r2SCAN run on Ta3In (space group P4/mmm) finished: cell volume per atom = 18.7 Å³/atom
r²SCAN+rVV10 run on AgScO2 (space group P63/mmc) finished: net magnetization = 0.00 μB/atom
r2SCAN run on Hf15RuGe16 (space group Cm) finished: shear modulus of elasticity = 58 GPa, elastic modulus = 151 GPa
r2SCAN run on Zr6C2N (space group P42/mnm), neutral vacancy on the nitrogen sublattice finished: total magnetic moment difference (cell with one vacancy minus perfect cell) = 0.00 Bohr magnetons
r²SCAN+rVV10 run on Li6ZnO4 (space group P42/nmc) finished: density ρ = 2.94 g cm⁻³, E_hull (compound itself excluded from the hull) = -9 meV atom⁻¹, cohesive energy = 4.04 eV/atom
r2SCAN run on Sr3MgIrO6 (space group R-3c) finished: density ρ = 6.41 g cm⁻³, E_hull (compound itself excluded from the hull) = -6 meV atom⁻¹, cohesive energy = 5.34 eV/atom
r²SCAN+rVV10 run on Cu2SnBr6 (space group P21/c) finished: formation energy = -0.55 eV/atom
r2SCAN run on TiTaSb (space group I4/mmm) finished: net magnetization = 0.00 μB/atom
r²SCAN+rVV10 run on KCu2NbSe4 (space group Ama2) finished: formation energy = -0.84 eV/atom
the study of a defect (r²SCAN+rVV10, against HSE06's band edges) run on Rb2US4 (space group I4/mmm), interstitial fluorine atom finished: defect formation energy (DFE) with E_F at the center of the band gap, under defect-favoring growth conditions = 0.86 eV, midgap interstitial formation energy E_form relative to the elemental phase = -2.98 eV
r2SCAN run on CaFe2I8 (space group C2/m) finished: calculated band gap = 1.42 eV
r²SCANh run on Ca12Bi7Ge12AsO48 (space group R-3) finished: calculated smallest direct gap = 3.85 eV, calculated band-gap energy (incl. SOC) = 3.47 eV, density ρ = 5.66 g cm⁻³, E_hull (compound itself excluded from the hull) = 62 meV atom⁻¹
r2SCAN run on CsCdP (space group P63/mmc) finished: density ρ = 4.68 g cm⁻³, E_hull (compound itself excluded from the hull) = 11 meV atom⁻¹, cohesive energy = 2.18 eV/atom
r2SCAN run on Sr3ZnNb2O9 (space group P-3m1) finished: cell volume per atom = 12.9 Å³/atom
r2SCAN run on MnCo5Al6 (space group P4/mmm) finished: formation energy = -0.49 eV/atom
r2SCAN run on Hf3Tc2In (space group P4/mmm) finished: formation energy = -0.51 eV/atom
r2SCAN run on HfTiNbC3 (space group Imm2) finished: cell volume per atom = 11.3 Å³/atom
HSE06+D3 run on Ag2HgSiSe4 (space group I-4) finished: calculated smallest direct gap = 1.51 eV, calculated band-gap energy (incl. SOC) = 1.41 eV, density ρ = 6.37 g cm⁻³, E_hull (compound itself excluded from the hull) = 18 meV atom⁻¹
r2SCAN run on Ti3Rh2Cd3 (space group P4/mmm) finished: cell volume per atom = 17.3 Å³/atom
r2SCAN run on BiInTa2O8 (space group P2/c) finished: density ρ = 8.85 g cm⁻³, E_hull (compound itself excluded from the hull) = 13 meV atom⁻¹, cohesive energy = 6.13 eV/atom
PBEsol run on HfTi3 (space group P63/mmc), (10-10) surface finished: surface energy γ = 2.11 J/m^2
r2SCAN run on Th3P4-type La3Se4 finished: cell volume per atom = 26.9 Å³/atom; vs experiment: volume = 26.56 Å³/atom (diffraction)
r²SCAN+rVV10 run on Na2Ba2Mg15(10-10) (space group R-3m) finished: work function φ = 3.41 eV
r²SCAN+U run on Li2V2Si2O9 (space group Pbcn) finished: mass of O2 liberated in step 1 per unit mass of starting material = 1.7 %
r²SCAN+rVV10 run on BaBiO2(NO3) (space group Cm) finished: formation energy = -1.54 eV/atom
r²SCAN+U run on double perovskite Lu2NiMnO6 finished: net magnetization = 0.50 μB/atom; vs experiment: saturation moment per atom = 0.52 μB (2.5 K, magnetometry)
derived from HSE06, and from the study of self-trapping (r²SCAN, with the carrier's self-interaction removed), with any spin-orbit correction run on ordered Mg0.75Zn0.25O (space group Pm-3m) finished: calculated E_g (incl. any SOC shift) − STH level depth = 3.12 eV
r2SCAN run on Hf4AlC2N(0001) (space group P63/mmc) finished: surface energy γ = 2.08 J/m^2
r2SCAN run on cubic Ti2C, interstitial hydrogen atom finished: E_b of one added H atom = 1.06 eV, ΔV on adding one H atom = 0.0 Å3, H-induced change in net cell magnetic moment (one atom added) = 0.00 Bohr magnetons
the study of a defect (r²SCAN, along one configuration coordinate) run on CuCdGaS3 (space group Cm), chromium substitutional on gallium finished: full width at half-maximum (FWHM) of the defect-related PL band at 300 K = 0.23 eV, defect Huang-Rhys factor S = 5.6
r²SCAN+rVV10 run on Zr3N2 (space group Immm) finished: formation energy = -1.66 eV/atom
r²SCAN+rVV10 run on Rb2MgO2 (space group Ibam) finished: net magnetization = 0.00 μB/atom